| formula | symmetry | method | remark | result | lab value |
|---|---|---|---|---|---|
| BiBO₃ | P2₁/c, No. 14 | HSE06 | - | calculated minimum vertical gap between the valence and conduction bands 4.43 eV | - |
| CsBa3(N3)Te3 | P2/m | HSE06 | - | calculated minimum vertical gap between the valence and conduction bands 2.51 eV | - |
| Na3ScV2O8 | P-3 | HSE06 | - | calculated minimum vertical gap between the valence and conduction bands 5.07 eV | - |
| AgCu₂I₃ | Imm2, No. 44 | HSE06 | - | calculated minimum vertical gap between the valence and conduction bands 2.49 eV | - |
| LaB₂N₃ | P6₃/mcm, No. 193 | r²SCAN+rVV10 | - | calculated minimum vertical gap between the valence and conduction bands 1.61 eV | - |
| NaErCl4 | P2/c | r²SCAN+rVV10 | 4f levels left out | calculated minimum vertical gap between the valence and conduction bands 5.48 eV | - |
| Cs2CaH2F2 | I4/mmm | HSE06 | - | calculated minimum vertical gap between the valence and conduction bands 5.34 eV | - |
| Zn₂ScO₂N | R3̄m, No. 166 | HSE06+D3 | - | calculated minimum vertical gap between the valence and conduction bands 1.97 eV; theoretical density 5.34 g/cm³ | - |
| wolframite InTaO4 | P2/c | r²SCAN | - | calculated minimum vertical gap between the valence and conduction bands 4.45 eV | - |
| MoTeO₆ | R3̄, No. 148 | HSE06 | - | calculated minimum vertical gap between the valence and conduction bands 3.47 eV | - |
| β-Na₂ThF₆ | - | HSE06 | - | calculated minimum vertical gap between the valence and conduction bands 9.17 eV | - |
| RbTlO₂ | P6₃/mmc, No. 194 | HSE06 | - | calculated minimum vertical gap between the valence and conduction bands 2.20 eV | - |
| NaYGa2Br6 | P21/c | HSE06 | - | calculated minimum vertical gap between the valence and conduction bands 4.13 eV | - |
| KBaCa₂Sb₂F | I4mm, No. 107 | r²SCAN | - | calculated minimum vertical gap between the valence and conduction bands 1.23 eV | - |
| LiTiO(PO₄) | P2₁/c, No. 14 | r²SCAN | - | calculated minimum vertical gap between the valence and conduction bands 3.67 eV | - |
| MnICl | Pmmn, No. 59 | r²SCAN+rVV10 | - | calculated minimum vertical gap between the valence and conduction bands 2.59 eV | - |
| SnGeTe2 | R3m | r²SCAN+rVV10 | - | calculated minimum vertical gap between the valence and conduction bands 0.60 eV | - |
| TlCuAl2Te4 | I-4m2 | HSE06+D3 | - | calculated minimum vertical gap between the valence and conduction bands 1.71 eV; theoretical density 5.91 g/cm³; energy relative to the most stable decomposition products 47 meV per atom | - |
| delafossite CuCoO₂ | - | HSE06 | - | calculated minimum vertical gap between the valence and conduction bands 3.25 eV | - |
| BaBiO₂I | Cmcm, No. 63 | HSE06 | - | calculated minimum vertical gap between the valence and conduction bands 4.27 eV | - |
| LiZn₂AlTe₄ | Pnma, No. 62 | HSE06 | - | calculated minimum vertical gap between the valence and conduction bands 2.40 eV | - |
| LaOI | P4/nmm, No. 129 | HSE06+D3 | - | calculated minimum vertical gap between the valence and conduction bands 4.41 eV; theoretical density 6.33 g/cm³; energy relative to the most stable decomposition products -182 meV per atom | band gap = 4.82 eV (powder, diffuse reflectance) |
| 2H-PbI₂ | - | HSE06 | - | calculated minimum vertical gap between the valence and conduction bands 2.93 eV | band gap = 2.32 eV (298 K, direct) |
| alpha-quartz SiO₂ | - | HSE06 | - | calculated minimum vertical gap between the valence and conduction bands 8.15 eV | SiO2 (P42/mnm): optical gap = 8.75 eV (single crystal, 290 K, optical absorption threshold) |